trigonal WMoS$_{2}$Te$_{2}$ (P3m1), As at the S position (next to 3 Mo), 1 out of 8 by LDA (remark: doubtful: it includes the strain energy of another functional's geometry) → substitution energy 1.66 eV
TaMoS$_{4}$, sheet by r2SCAN+rVV10 → work function 6.12 eV
SiO2 (I41/amd), (100) surface, 5.3 Å film by LDA (remark: doubtful: it includes the strain energy of another functional's geometry) → surface energy 1.64 J/m2; vs measured: SiO2 (amorphous): mean surface energy 0.259 J/m² (296 K, surface in air, HF solution calorimetry)
cubic VCoSi (F$\bar{4}$3m) by GW (G0W0@PBE) → calculated band gap 0.88 eV
tetragonal CsPb$_{2}$Br$_{5}$ by PBE → lattice constant a 8.603 Å, lattice constant c 16.06 Å; vs measured: a = 8.476, c = 15.197 Å (powder XRD)
Ni3In2Bi2 (C2/m), (110) surface, 4.0 Å film by r2SCAN (remark: doubtful: it includes the strain energy of another functional's geometry) → surface energy 0.76 J/m2
WPt (P4/mmm), neutral Pt vacancy, 32-atom cell by PBE → mean outward shift of the defect site's first shell of neighbours -0.057 Å, largest shift of a host atom 0.069 Å
δ-Ni$_{3}$Sb(100) surface, 8.4 Å thin film by PET-OMat-S (machine-learned potential) → surface energy 1.18 J/m2
zinc blende BP(110) surface, 20.9 Å thin film by PBE → electron affinity 5.12 eV
tetragonal Ta$_{2}$AgAl$_{5}$ (P4/mmm), Hg at the Al position (next to 2 Ag, 6 Al and 4 Ta), 1 out of 20 by PBEsol → density of states within about 0.4 eV of the Fermi level 0.550 states/eV per atom
rhombohedral MgCd$_{2}$ZnO$_{4}$ (R3m) by LAK → calculated widest gap near the Fermi level 0.888 eV, calculated gap between filled and empty levels 0.888 eV
SnO2 (P6422) by LDA (remark: doubtful: it includes the strain energy of another functional's geometry) → formation energy -1.47 eV/atom; vs measured: SnO2 (cassiterite, P42/mnm): formation enthalpy -580.8 kJ/mol (298 K)
orthorhombic ScHf$_{2}$ZrN (Cmcm) by PBEsol → density 9.285 g/cm³, mean distance to the nearest neighbour 2.359 Å, lattice constant a 3.169 Å, lattice constant b 11.96 Å, lattice constant c 9.575 Å, mean distance from Zr to its 2 nearest neighbours 2.397 Å
SbBr3 (R-3), sheet, 3 layers by PBE0@PBE → electron affinity 3.36 eV
Al5P3As2 (R3m) by HSE06@PBE → calculated widest gap near the Fermi level 2.029 eV, calculated gap between filled and empty levels 2.029 eV
InI (Cmcm), sheet, 2 layers by LDA → ionization energy 5.00 eV